Simulation summary

zinc(II) selenide in R3m by r²SCAN → average κL at 300 K 14.03 W/mK, lattice thermal conductivity perpendicular to the c axis at 300 K 14.60 W/mK, directionally averaged lattice thermal conductivity at 300 K without isotope scattering 14.85 W/mK; vs measured: ZnSe (F-43m): thermal conductivity = 18 W/(m K) (polycrystal, CVD); ZnSe (sphalerite, F-43m): thermal conductivity = 19 W/(m K)
Al4N3P in P-43m, (001) plane strained biaxially by +1.5% by PET-MAD-S 1.6 (machine-learned potential) → average κL at 300 K 82.21 W/mK, lattice thermal conductivity perpendicular to the c axis at 300 K 83.05 W/mK, c-axis phonon thermal conductivity κph at T = 300 K 80.51 W/mK, directionally averaged lattice thermal conductivity at 300 K without isotope scattering 82.23 W/mK
GaAl3N4 in C2/m by PET-OMat-S (machine-learned potential) → average κL at 300 K 18.93 W/mK, directionally averaged lattice thermal conductivity at 300 K without isotope scattering 19.03 W/mK
cubic strontium chloride by PET-OMAD-S (machine-learned potential) → average κL at 300 K 2.528 W/mK, directionally averaged lattice thermal conductivity at 300 K without isotope scattering 2.545 W/mK; vs measured: thermal conductivity = 2.2074 W/(m K) (ceramic, 299.01 K, 99% dense, hot pressed with 3 vol% TiO2, corrected for radiation and TiO2, radial heat flow)
BaO in P63/mmc, at 2 GPa by PET-OMAD-S (machine-learned potential) → average κL at 300 K 5.836 W/mK, lattice thermal conductivity perpendicular to the c axis at 300 K 5.373 W/mK, c-axis phonon thermal conductivity κph at T = 300 K 6.763 W/mK, directionally averaged lattice thermal conductivity at 300 K without isotope scattering 5.851 W/mK; vs measured: BaO (Fm-3m) at ambient pressure: thermal conductivity = 3 W/(m K) (300 K, experimental value quoted from Landolt-Börnstein)
tellurium dioxide in C2, under 4.5 GPa pressure by PET-OMat-S (machine-learned potential) → average κL at 300 K 2.720 W/mK, directionally averaged lattice thermal conductivity at 300 K without isotope scattering 2.732 W/mK; vs measured: TeO2 (paratellurite, P41212) at ambient pressure: thermal conductivity = 3 W/(m K) (single crystal)
In2Sc3N5 in R-3m by r²SCAN (remark: doubtful) → average κL at 300 K 11.32 W/mK, c-axis phonon thermal conductivity κph at T = 300 K 7.922 W/mK, directionally averaged lattice thermal conductivity at 300 K without isotope scattering 11.33 W/mK
defect chalcopyrite zinc gallium selenide in I-4 by PET-OMAD-S (machine-learned potential) → average κL at 300 K 6.379 W/mK, lattice thermal conductivity perpendicular to the c axis at 300 K 5.923 W/mK, c-axis phonon thermal conductivity κph at T = 300 K 7.290 W/mK, directionally averaged lattice thermal conductivity at 300 K without isotope scattering 6.555 W/mK
aluminum arsenide by r²SCAN → average κL at 300 K 101.6 W/mK, directionally averaged lattice thermal conductivity at 300 K without isotope scattering 101.6 W/mK; vs measured: thermal conductivity = 84 W/(m K) (sphalerite, 300 K)
sphalerite-type cadmium selenide by r²SCAN → average κL at 300 K 8.723 W/mK, directionally averaged lattice thermal conductivity at 300 K without isotope scattering 9.038 W/mK; vs measured: CdSe (P63mc): thermal conductivity = 0.063 W/(cm K) (300 K)
zinc silicon nitride in R-3m, +1.6% axial strain in the [0001] direction by PET-MAD-S 1.6 (machine-learned potential) → average κL at 300 K 9.481 W/mK, lattice thermal conductivity perpendicular to the c axis at 300 K 11.89 W/mK, c-axis phonon thermal conductivity κph at T = 300 K 4.666 W/mK, directionally averaged lattice thermal conductivity at 300 K without isotope scattering 9.624 W/mK
Mg3ZnO4 in P-43m by PET-OMat-S (machine-learned potential) → average κL at 300 K 36.83 W/mK, directionally averaged lattice thermal conductivity at 300 K without isotope scattering 39.96 W/mK
IrNaCs2O6 in Fm-3m by r²SCAN → average κL at 300 K 2.156 W/mK, directionally averaged lattice thermal conductivity at 300 K without isotope scattering 2.160 W/mK
chalcopyrite zinc tin arsenide by PET-OMat-S+D3(BJ) (machine-learned potential) → average κL at 300 K 14.05 W/mK, lattice thermal conductivity perpendicular to the c axis at 300 K 13.99 W/mK, c-axis phonon thermal conductivity κph at T = 300 K 14.17 W/mK, directionally averaged lattice thermal conductivity at 300 K without isotope scattering 14.41 W/mK; vs measured: thermal conductivity = 15 W/(m K) (chalcopyrite, 300 K), thermal conductivity = 7.4 W/(m K) (298 K)
beta-cristobalite silicon dioxide in I-42d by r²SCAN (remark: doubtful: two programs disagree under PBEsol) → average κL at 300 K 13.26 W/mK, lattice thermal conductivity perpendicular to the c axis at 300 K 13.78 W/mK, c-axis phonon thermal conductivity κph at T = 300 K 12.21 W/mK, directionally averaged lattice thermal conductivity at 300 K without isotope scattering 13.28 W/mK; vs measured: SiO2 (amorphous, vitreous silica): thermal conductivity = 1.38 W/(m K) (298 K); SiO2 (quartz, P3121): thermal conductivity = 0.0621 W/(cm K) (single crystal, in the basal plane, 300 K, recommended values, high purity), thermal conductivity = 0.104 W/(cm K) (single crystal, along c, 300 K, recommended values, high purity)
CaMg3O4 in Pmmm by PET-OMat-S+D3(BJ) (machine-learned potential) → average κL at 300 K 12.86 W/mK, directionally averaged lattice thermal conductivity at 300 K without isotope scattering 13.05 W/mK